DFT results

When ordered Ga0.2Al0.8As(010) (Cm) (8.0 Å thick film) is calculated with HSE06@PBE, the ionization potential (IP) is 5.71 eV.
We ran r²SCAN on GeSb2Se2Te2(10-11) (R-3m) (7.1 Å thick film) and found that its surface energy γ is 0.14 J/m^2.
When AlNi2Sb(100) (Pmn2_1) (3.9 Å thick film) is calculated with PBE, the surface energy γ is 1.22 J/m^2.
We ran MACE-MPA-0 (machine-learned potential) on ZrHfCo4Si4 (C2/m) and found that its volume is 13.5 A^3/atom.
When AlGaInAs3(11-20) (P3m1) (4.1 Å thick film) is calculated with PBEsol, the ionization potential (IP) is 5.35 eV.
We ran MACE-MPA-0 (machine-learned potential) on Cu2NiCo(110) (Pmmm) (4.1 Å thick film) and found that its surface energy γ is 1.56 J/m^2.
We ran LDA on AlTlPAs(010) (Pm) (14.6 Å thick film) and found that its EA is 4.61 eV.
When a neutral Cu interstitial defect in ordered Hf0.5Zr0.5Se2 (P-3m1) (24-atom host supercell) is calculated with PBE+D3(BJ), the largest host-atom relaxation distance is 0.031 Å.
When a neutral vacancy on the C sublattice in CSi7 (Amm2) (32-atom host supercell) is calculated with GFN1-xTB (tight binding), the density of states within about 0.4 eV of the Fermi energy is 0.309 states/eV per atom.
When a two-dimensional (2D) nanosheet of Ta2PdTe2SSe3 is calculated with PBE, the average nearest-neighbor distance ⟨dNN⟩ is 2.546 Å, the thickness between the outermost atoms is 3.584 Å, the lattice constant a is 3.434 Å, the length of lattice vector b is 19.44 Å, the average distance from S to its 3 nearest neighbors is 2.445 Å and the average distance from Te to its 3 nearest neighbors is 2.780 Å.
When F substituting for O (site 1 of 4) in Mg4TiSiO8 (P3m1) (4.17% F) is calculated with PBEsol, the lattice constant a is 5.973 Å, the unit cell dimension c is 4.957 Å, the average bond length at the dopant site (4 nearest neighbors) is 2.013 Å and the lattice volume change on a per-atom basis is 0.501 %.
When P substituting for O (site 5 of 6) in K2TaNbO6 (Pm) (16.7% P) is calculated with HSE06, the calculated largest energy gap near the Fermi level is 0.639 eV and the calculated gap between the highest occupied and lowest unoccupied levels is 0.000 eV. In experiments on undoped KTa0.5Nb0.5O3 (alloy), the band gap is 3.6 eV.
When the (11-20) surface of Zn2STe (P3m1) (8.1 Å film) is calculated with vdW-DF2, the EA is 4.01 eV.
When Ga2InScO6(10-10) (P-3m1) (11.5 Å thick film) is calculated with PBE, the EA is 4.57 eV.
We ran SevenNet-l3i5+D3(BJ) (machine-learned potential) on a neutral vacancy on the H sublattice (site 2 of 2) in NaH2As3O9 (P-1) (30-atom cell, μi = μi(pure element)) and found that its E_f is 2.77 eV.
We ran r²SCAN on a neutral vacancy on the P sublattice in Nb2Hf2C2PN (I4/mmm) (32-atom host supercell) and found that its average nearest-neighbor outward relaxation at the defect site is -0.109 Å and its largest host-atom relaxation distance is 0.133 Å.
When NbTiO4(010) (Cmmm) (13.4 Å thick film) is calculated with r²SCAN, the surface energy γ is 0.64 J/m^2.
When a sheet of rhombohedral GeSe (R3m) (1 layer) is calculated with vdW-DF-C09 (remark: doubtful), the ionization potential (IP) is 6.09 eV. Experiment gives GeSe (orthorhombic layered, Pnma) an ionisation energy of 5.48 eV (XPS).
We ran GFN1-xTB (tight binding) on Si2CGe (P3m1) and found that its density of states within about 0.4 eV of the Fermi energy is 0.068 states/eV per atom.
We ran PBEsol on neutral Mg on the Al site (4-fold site) in MgAl2O4 (magnesium aluminum oxide) (Imma) (28-atom host supercell) (remark: doubtful) and found that its total magnetic moment per cell is 0.499 Bohr magnetons and its largest atomic spin magnetic moment is 0.152 Bohr magnetons.
We ran PBE+D3(BJ) on the (0001) surface of alpha-quartz SiO2 (P3221) (10.9 Å film) and found that its EA is 4.56 eV. Experimentally, SiO2 (amorphous) has an electron affinity of 0.9 eV (300 K, approximate).
We ran PBE on a substitutional Al impurity at the Zn site in GaZn2CuS4 (I-42m) (1 in every 8 substituted) and found that its calculated largest energy gap near the Fermi level is 1.195 eV and its calculated gap between the highest occupied and lowest unoccupied levels is 0.000 eV.
When BaCP2(10-10) (R-3m) (9.0 Å thick film) is calculated with PBEsol, the average nearest-neighbor distance ⟨dNN⟩ is 1.960 Å, the vertical distance between the film's topmost and bottommost nuclei is 8.403 Å and the shortest interatomic distance is 1.630 Å.
We ran HSE06@PBE on the (11-20) surface plane of BaGeF6 (barium fluorogermanate) (R-3m) (3.7 Å thick film) and found that its EA is 2.47 eV.